DFT results

La6Al7 in R-3m was studied in DFT-PBEsol, where its near-Fermi-level density of states (DOS, window half-width ≈ 0.4 eV) equals 0.727 states/eV per atom.

Within r2SCAN+rVV10, the NiCu5Al6 (010) surface in Cmmm (film 12.3 angstroms in thickness) is found to have a surface energy γ of 1.16 J/m².

the CaIrP (110) surface in I4_1md (film 11.7 angstroms in thickness) was studied in DFT (r2SCAN), where its near-Fermi-level density of states (DOS, window half-width ≈ 0.2 eV) equals 0.326 states/eV per atom.

Within MACE-MPA-0 (machine-learned potential), the (010) surface of Rh2CoCu2Al5 in Amm2 (6.3 Å film) is found to have a surface energy γ of 1.47 J/m².

Within DFT (r2SCAN), the Pd7InGe2 (100) surface in I4/mmm (film 4.0 angstroms in thickness) is found to have an average nearest-neighbor distance ⟨dNN⟩ of 2.531 Å, a slab thickness between the outermost nuclei of 2.161 Å and a shortest interatomic distance d_min of 2.451 Å.

MgY2Pd3Al4 in P-4m2 was studied in DFT (r2SCAN), where its near-Fermi-level density of states (DOS, window half-width ≈ 0.4 eV) equals 0.545 states/eV per atom.

In experiments on Ba2ScTaO6 (Fm-3m), the band gap is 4.66 eV (powder, diffuse reflectance). cubic double perovskite Ba2ScTaO6 was studied in GW (G0W0@PBE), where its calculated band gap Eg equals 4.77 eV.

Mg2TeS in Cm was studied in hybrid DFT (HSE06), where its atomic volume equals 27.6 Å³/atom.

A substitutional chlorine impurity at the oxygen site (Cl_O) (site 1 of 2) in LiBC2O4F2 in Cmcm (substituted fraction x = 1/16) was studied in hybrid DFT (HSE06), where its average distance from the dopant site to its nearest neighbor equals 1.679 Å and its relative change in mean atomic volume equals 21.23 %.

Within hybrid DFT (HSE06), the (100) surface of BaAg5Zn2 in Immm (10.4 Å film) is found to have an E_vac − EF of 3.29 eV.

Within DFT-PBEsol, MnAl3 in P4_2/mnm is found to have a frequency of the lowest Γ-point optical mode (negative values denote imaginary frequencies) of 76.41 cm^-1.

Within TASK, the LaYS3 (110) surface in P2_1/m (film 10.6 angstroms in thickness) is found to have a valence band maximum below the vacuum level of 6.07 eV.

Within optB88-vdW, the Hf2ZrRhAu2Al3 (010) surface in Amm2 (film 17.4 angstroms in thickness) is found to have a near-Fermi-level density of states (DOS, window half-width ≈ 0.2 eV) of 0.537 states/eV per atom.

Within hybrid DFT (HSE06), SrTa2O6 in C2/m is found to have an E_form of -3.09 eV per atom.

Within r2SCAN+rVV10, the TlCdSbBr6 (11-20) surface in P312 (film 10.7 angstroms in thickness) is found to have a CBM depth below vacuum of 3.93 eV.

Within mTASK, a neutral O vacancy (4-fold site) in LiNi2IO6 in R3 (40-atom cell) is found to have a total spin moment per cell of 0.000 μB and a largest local spin magnetic moment μ_spin of 1.656 μB.